DFT results

Task: estimate the SOGGA11 result for InTlCl6 (R-3).
Answer: total (electronic + ionic) dielectric constant 17.7

Task: estimate the PBEsol result for silver yttrium molybdate (P-3m1).
Answer: total (electronic + ionic) dielectric constant 9.8

Task: estimate the r²SCAN+D3(BJ) result for CsScH2P2O8 (P21/c) (uniaxial strain ∥ [100]: +4.5%).
Answer: total (electronic + ionic) dielectric constant 8.2

Q: What does PBEsol give for GaAl4N5 (I-4) (uniaxial strain ∥ [110]: +2%)?
A: The total (electronic + ionic) dielectric constant is 8.9.

Task: estimate the r2SCAN result for La3CuZrS7 (P63).
Answer: total (electronic + ionic) dielectric constant 15.3

Q: What does PBEsol give for Na2YLaO4 (P2/m)?
A: The total (electronic + ionic) dielectric constant is 18.3.

Q: What does PBEsol give for Cs2PbF6 (Fm-3m) (on the lattice of Cs2SnF6)?
A: The total (electronic + ionic) dielectric constant is 7.3.

Q: What does PBEsol give for BeZn3TeS3 (Amm2)?
A: The total (electronic + ionic) dielectric constant is 9.4.

Task: estimate the PBEsol result for Al6As5Sb (P3m1) (remark: doubtful).
Answer: total (electronic + ionic) dielectric constant 12.0

Q: What does PBEsol give for LuCuO2 (P63/mmc)?
A: The total (electronic + ionic) dielectric constant is 11.1.

Q: What does PBEsol give for cadmium gallate (P-42m)?
A: The total (electronic + ionic) dielectric constant is 8.2.

In the lab, KO3Cl (P21/m) shows a static permittivity of 5.1 (295 K, dielectric measurement at 2 MHz).
Q: What does PBEsol give for monoclinic KO3Cl (P21/m)?
A: The total (electronic + ionic) dielectric constant is 5.1.

Task: estimate the PBEsol result for Li9NSe3 (Pm-3m).
Answer: total (electronic + ionic) dielectric constant 10.9

Q: What does PBEsol give for Li2O8IBr (I-4m2)?
A: The total (electronic + ionic) dielectric constant is 26.7.

In experiments on unstrained Li3N (P6/mmm), the static permittivity is 6 (along c, infrared reflectivity).
Task: estimate the PBEsol result for alpha-lithium nitride (under biaxial strain of +2% in the (0001) plane, other dimensions fixed) (remark: doubtful).
Answer: total (electronic + ionic) dielectric constant 11.8

Q: What does PBEsol give for ZnMgSe2 (Pmc21)?
A: The total (electronic + ionic) dielectric constant is 8.6.

Task: estimate the PBEsol result for Sn3Si2GeN8 (Cm) (at 10 GPa).
Answer: total (electronic + ionic) dielectric constant 17.5

Q: What does PBEsol give for indium germanate (P43212) (keeping the Y2Ge2O7 lattice) (remark: doubtful)?
A: The total (electronic + ionic) dielectric constant is 15.2.

Task: estimate the PBEsol result for KCoO2 (P63/mmc) (remark: doubtful).
Answer: total (electronic + ionic) dielectric constant 11.0

Task: estimate the PBEsol result for CaCd2P2 (P-3m1) (+1% biaxial strain in the (0001) plane) (remark: doubtful).
Answer: total (electronic + ionic) dielectric constant 22.8

Task: estimate the PBEsol result for strontium dicarbide (P-1) (P-1 (form 2) before relaxation).
Answer: total (electronic + ionic) dielectric constant 9.3

Task: estimate the PBEsol result for In2Ti2O7 (C2/m).
Answer: total (electronic + ionic) dielectric constant 13.7

Task: estimate the r²SCAN+D3(BJ)-ATM result for CH3N3O2Se (P-1).
Answer: total (electronic + ionic) dielectric constant 4.0

Task: estimate the PBEsol result for MgCdSeTe (R3m) ((10-10) in-plane biaxial strain of +1%) (remark: doubtful).
Answer: total (electronic + ionic) dielectric constant 9.6

Task: estimate the r2SCAN result for Ga2PAs (Cm) ((010) in-plane biaxial strain of +3%) (remark: doubtful).
Answer: total (electronic + ionic) dielectric constant 13.3

Task: estimate the PBEsol result for dicesium uranyl tetrachloride (C2/m) ((010) in-plane biaxial strain of +3%).
Answer: total (electronic + ionic) dielectric constant 8.0

Task: estimate the PBEsol result for Al2ZrO5 (Cmcm).
Answer: total (electronic + ionic) dielectric constant 35.7

Task: estimate the PBEsol result for Cd2Zn2SSe3 (P3m1) (remark: doubtful).
Answer: total (electronic + ionic) dielectric constant 10.4

Q: What does PBEsol give for BeZn5S5Se (P3m1)?
A: The total (electronic + ionic) dielectric constant is 8.9.

Q: What does PBEsol give for Hg2SiS4 (I-42m)?
A: The total (electronic + ionic) dielectric constant is 16.1.

Q: What does PBEsol give for InAl4Sb4As (I-4) (remark: doubtful)?
A: The total (electronic + ionic) dielectric constant is 14.3.

Q: What does r2SCAN give for Zr4N2O5 (I4cm) ((110) in-plane biaxial strain of +1%)?
A: The total (electronic + ionic) dielectric constant is 28.5.